AlHf2O3 (P-1) by r2SCAN meta-GGA -> cell volume per atom 13.1 A^3/atom
trigonal BCN (P-3m1) by r2SCAN meta-GGA -> cell volume per atom 5.9 A^3/atom
orthorhombic LiCoRuO4 (Imma) by r2SCAN meta-GGA -> cell volume per atom 10.2 A^3/atom
tetragonal RuWO4 (P-421m) by r2SCAN+U -> cell volume per atom 10.8 A^3/atom
orthorhombic Pb2Ta2O7 (Cmc21) by r2SCAN meta-GGA -> cell volume per atom 14.2 A^3/atom
Mg2In2Te5 (P63/mmc), no spin by r2SCAN+rVV10 -> cell volume per atom 32.3 A^3/atom
monoclinic Ca3NbO6 (P21) by r2SCAN meta-GGA -> cell volume per atom 13.3 A^3/atom
triclinic BaLaNbO5 (P1) by r2SCAN meta-GGA -> cell volume per atom 15.3 A^3/atom
orthorhombic Cs2Cm2O5 (Imma) by r2SCAN meta-GGA -> cell volume per atom 19.8 A^3/atom
orthorhombic FeHf2ZrN5 (Cmc21) by r2SCAN meta-GGA -> cell volume per atom 12.2 A^3/atom
CrFe3As3 (P21/m) by r2SCAN+rVV10 -> cell volume per atom 17.0 A^3/atom
trigonal YMgAuO3 (P3m1) by r2SCAN meta-GGA -> cell volume per atom 14.8 A^3/atom
tetragonal Mn2ZnAs2 (P42/nmc) by r2SCAN meta-GGA -> cell volume per atom 20.1 A^3/atom; vs expt.: Mn2ZnAs2 (P-3m1): volume = 19.13 Å³/atom (diffraction)
rhombohedral CoFeO3 (R3c) by r2SCANh -> cell volume per atom 9.2 A^3/atom
orthorhombic Nd2EuVSe6 (Pnnm) by r2SCAN meta-GGA -> cell volume per atom 24.8 A^3/atom
triclinic LaY2GaO6 (P1) by r2SCAN meta-GGA -> cell volume per atom 14.1 A^3/atom